With HSE06, we obtain for SbNO (P-4) a calculated minimum direct band gap of 2.311 eV.
Calculations on FeBe3 (P4/mmm) (+1.6% uniaxial strain along [110]) with r²SCAN+SOC (remark: not the ground state) yield an electronic density of states near the Fermi level (within about 0.4 eV) of 0.381 states/eV per atom, a largest local magnetic moment (spin contribution) of 1.636 Bohr magnetons and a magnitude of the largest atomic orbital magnetic moment of 0.026 Bohr magnetons.
Calculations on monoclinic Sn2Ge2S2TeSe (Pm) with LDA yield a volume per atom of 24 Å³ per atom.
With PBEsol, we obtain for tetragonal AlZn3 (I4/mmm) a lowest Γ-point phonon frequency excluding acoustic modes (imaginary reported as negative) of 112.3 1/cm, a 300 K lattice-scattering resistivity in the basal plane of 4.100 uOhm cm, a c-axis electron-phonon resistivity at 300 K of 4.460 uOhm cm, an electron-phonon interaction constant lambda of 0.494 and a mean free path of electrons at 300 K of 14.27 nm.
With evGW0@r²SCAN, we obtain for trigonal ZnHg2MgTe4 (P3m1) (shear strain of +1.12% between the [11-20] and [0001] directions) a calculated electronic band gap of 0.9 eV.
With PET-OMAD-S (machine-learned potential), we obtain for hexagonal Bi2Al2Sr (P6_3/mmc) (remark: without LO-TO splitting) a highest phonon wavenumber at q = 0 (without LO–TO splitting) of 369 1/cm.
With HSE06, we obtain for zinc-blende ZnTe (shear strain of +4.5% between the [001] and [110] directions) a calculated minimum direct band gap of 2.061 eV. When unstrained ZnTe (F-43m) is measured, the band gap is 2.39 eV (2 K).
With TASK, we obtain for cubic ordered Mg0.25Zn0.75Te (P-43m) (-1.5% isotropic strain within the (110) plane) a calculated minimum direct band gap of 2.686 eV. Experimentally, unstrained Mg0.25Zn0.75Te (alloy, F-43m) has a band gap of 2.4 eV (UV-vis-NIR transmittance).
Calculations on tetragonal Ru3WMo4 (P4/mmm) (fixed Ti4WRu3 cell) with PBEsol yield a calculated electronic band gap of 0.0 eV.
Calculations on Sr3Ag2Sn2P4 (P-3m1) with HSE06 yield a calculated electronic band gap of 0.0 eV.
With PBEsol on HSE06 bands + SOC, we obtain for trigonal Zn2NaCsP2 (P-3m1) an electron mobility averaged over all directions at 300 K of 70.70 cm² V⁻¹ s⁻¹, a 300 K electron mobility parallel to the basal plane of 85.74 cm² V⁻¹ s⁻¹, a c-axis electron mobility at 300 K of 40.62 cm² V⁻¹ s⁻¹, an orientation-averaged mobility of holes at 300 K of 51.16 cm² V⁻¹ s⁻¹, a basal-plane μ_p at 300 K of 74.96 cm² V⁻¹ s⁻¹ and a c-axis μ_p at 300 K of 3.567 cm² V⁻¹ s⁻¹.
With r2SCAN, we obtain for tetragonal CaCu2GeTe4 (I-42m) (-2.4% isotropic strain within the (100) plane) an elastic strain energy of 3.971 meV per atom and an average in-plane stress (tensile positive) of -0.879 GPa.
With r2SCAN, we obtain for stannite copper cadmium germanium sulfide a second-order elastic constant C33 of 94.84 GPa, a second-order elastic constant C44 of 40.33 GPa, a Poisson's ratio (Hill) of 0.329, a longitudinal wave speed c_L in a polycrystal of 5.031 km s⁻¹, a polycrystalline shear wave velocity of 2.538 km s⁻¹ and a θ_D from the mean sound velocity of 313.2 K.
With HSE06, we obtain for rhombohedral copper indium ditelluride (CuInTe2) (R3m) (remark: doubtful: it includes the strain energy of another functional's geometry) a ΔE_f of -0.4 eV atom⁻¹. As measured, CuInTe2 (I-42d) has a formation enthalpy of -107.1 kJ/mol, or -0.2775 eV/atom.
With rev-vdW-DF2, we obtain for PtCoNi2Si2 (P4mm) a calculated electronic band gap of 0.0 eV.
With PET-OMat-S (machine-learned potential), we obtain for tetragonal CoCu2Ba2O2S2 (I4/mmm) (pressure: 12 GPa) (remark: doubtful: it relaxed to a cell whose proportions differ from the given one's by over 8%; without LO-TO splitting) a highest phonon wavenumber at q = 0 (without LO–TO splitting) of 514 1/cm.
Calculations on hexagonal hafnium diboride with PBEsol yield an electronic density of states near the Fermi level (within about 0.2 eV) of 0.098 states/eV per atom.
With r2SCAN, we obtain for monoclinic Ag2SiSe3 (C2/c) a directionally averaged hole effective mass (harmonic mean) of 0.184 m_0.
Calculations on tetragonal TiSrGe (P4/nmm) with AM05 yield an electronic density of states near the Fermi level (within about 0.2 eV) of 1.124 states/eV per atom and a largest local magnetic moment (spin contribution) of 0.000 Bohr magnetons.
With LC-ωPBE+SOC, we obtain for tetragonal magnesium germanium diphosphide (MgGeP2) (I-42d) (shear strain of +0.75% between the [100] and [001] directions) a calculated electronic band gap of 6.3 eV. In experiments on unstrained MgGeP2 (sphalerite, F-43m), the band gap is 2.0 eV.
With rev-vdW-DF2, we obtain for orthorhombic BaAsF (Cmcm) (+2% isotropic strain within the (001) plane) (remark: doubtful) an electronic density of states near the Fermi level (within about 0.2 eV) of 0.182 states/eV per atom.
Calculations on tetragonal NbTi2Si2 (P4/mbm) with PBEsol+DMFT yield a largest screened d-shell local moment in the paramagnetic phase of 0.096 Bohr magnetons, a max. instantaneous d moment of 1.752 Bohr magnetons and a quasiparticle mass enhancement 1/Z of 1.123.
Calculations on orthorhombic Al5NP4 (Imm2) with PET-MAD-S 1.6 (machine-learned potential) yield a G_Hill of 58.50 GPa, an E_VRH of 145.5 GPa, a Poisson's ratio (Hill) of 0.244, a Vickers hardness (empirical model) of 8.833 GPa, a longitudinal wave speed c_L in a polycrystal of 8.304 km s⁻¹ and a polycrystalline shear wave velocity of 4.833 km s⁻¹.
With PBEsol, we obtain for tetragonal SnNBr (P4/nmm) a volume per atom of 20 Å³ per atom.